Computed values

## CdZnTeSe (space group R3m), applied [1-100]–[0001] shear of +3.6%
GLLB-SC results
electron band mass: 0.10 mₑ

## MgCd2ZnO4 (space group P3m1), biaxial ε_∥ = -1.5%, (11-20) plane
r²SCAN+D4 results
electron band mass: 0.17 mₑ

## Na3LiZn2S4 (space group Imm2), uniaxially strained by +0.8% along [100]
r²SCAN results
electron band mass: 0.26 mₑ

## Y3LuO6 (space group R3)
PBEsol results
electron band mass: 0.44 mₑ

## Rb4Pd3Ni3S8 (space group C2), biaxial ε_∥ = +1%, (001) plane
PBE results
remark: doubtful
electron band mass: 1.08 mₑ

## CsSrF3 (space group Pm-3m)
PBE results
electron band mass: 0.47 mₑ

## HfZr2TiO8 (space group Cmm2), biaxial ε_∥ = -4.5%, (001) plane
mBJ results
remark: doubtful
electron band mass: 1.84 mₑ

## HfZrSe4, sheet
rVV10 results
remark: doubtful
electron band mass: 0.29 mₑ

## double perovskite MgLa2TiO6, uniaxially strained by -0.8% along [100]
PBEsol results
electron band mass: 2.00 mₑ

## LaGaO3 (space group Imma), uniaxially strained by +1.5% along [001]
PBE results
electron band mass: 0.40 mₑ

## cubic SrTiO3 (space group Pm-3m)
LDA results
electron band mass: 0.55 mₑ
measured: electron mass 1.5 mₑ (a cyclotron mass, at a low temperature, by quantum oscillations, on electron-doped single crystals)

## SiGe (space group Imm2), uniaxially strained by +1.6% along [100]
PW91 results
electron band mass: 0.28 mₑ

## ScGaAlN3 (space group P3m1)
LDA results
electron band mass: 0.29 mₑ

## Tl4V2O7 (space group P-3m1), +2% uniaxial deformation along [1-100], cell otherwise fixed
PBE results
remark: doubtful
electron band mass: 1.34 mₑ

## GaAlSb2 (space group P3m1)
r²SCAN results
electron band mass: 0.12 mₑ

## Hf2ZrTiO8 (space group Cmm2)
PBE results
remark: doubtful
electron band mass: 1.48 mₑ

## Lu2ScAlO6 (space group I4/m), at 16 GPa
r²SCAN results
electron band mass: 0.82 mₑ

## Sc2InN3 (space group P-3m1), uniaxially strained by +2% along [0001]
PBE results
electron band mass: 0.51 mₑ

## calcite CaCO3 (space group R-3c), (0001)-plane biaxial strain: +1.6%, cell clamped out of plane
r²SCAN+D4 results
electron band mass: 1.73 mₑ

## Mg3H4O5 (space group P-3m1), +1.6% uniaxial strain along [1-100]
PBE+D3(BJ) results
electron band mass: 0.42 mₑ

## Mg2SnSiO6 (space group R3), uniaxially strained by +3% along [0001]
PBEsol results
electron band mass: 0.36 mₑ

## alpha-quartz SiO2 (space group P3221)
mBJ results
electron band mass: 0.57 mₑ
measured: SiO2 (amorphous): electron mass 0.5 m_e (film, tunnelling effective mass, thermally grown thin oxide, Fowler-Nordheim tunnelling)

## LiBaGaP2 (space group I-4m2), uniaxially strained by +1% along [001]
PBEsol results
electron band mass: 0.29 mₑ

## NaLi7O4 (space group Cm), biaxial ε_∥ = +1%, (010) plane
WC results
electron band mass: 0.64 mₑ

## CdZnI4, sheet
PBEsol+D3(BJ) results
remark: doubtful
electron band mass: 0.39 mₑ

## tetragonal SrZrO3 (space group I4/mcm)
BLYP results
electron band mass: 0.70 mₑ

## Ge2SSe (space group P21/m), uniaxially strained by -0.75% along [010]
LDA results
electron band mass: 0.18 mₑ

## SnC (space group P63mc)
LDA results
electron band mass: 0.08 mₑ

## Mg2GeSnO6 (space group Cc)
MS2 results
electron band mass: 0.36 mₑ

## alpha-LiGaO2, uniaxially strained by +2.4% along [11-20]
WC results
electron band mass: 0.39 mₑ

## Sc5AlN6 (space group P31m)
r²SCAN results
electron band mass: 0.50 mₑ

## InGa2AlAs4 (space group P-4m2), -3.6% uniaxial strain along [100], other dimensions held
PBEsol results
electron band mass: 0.04 mₑ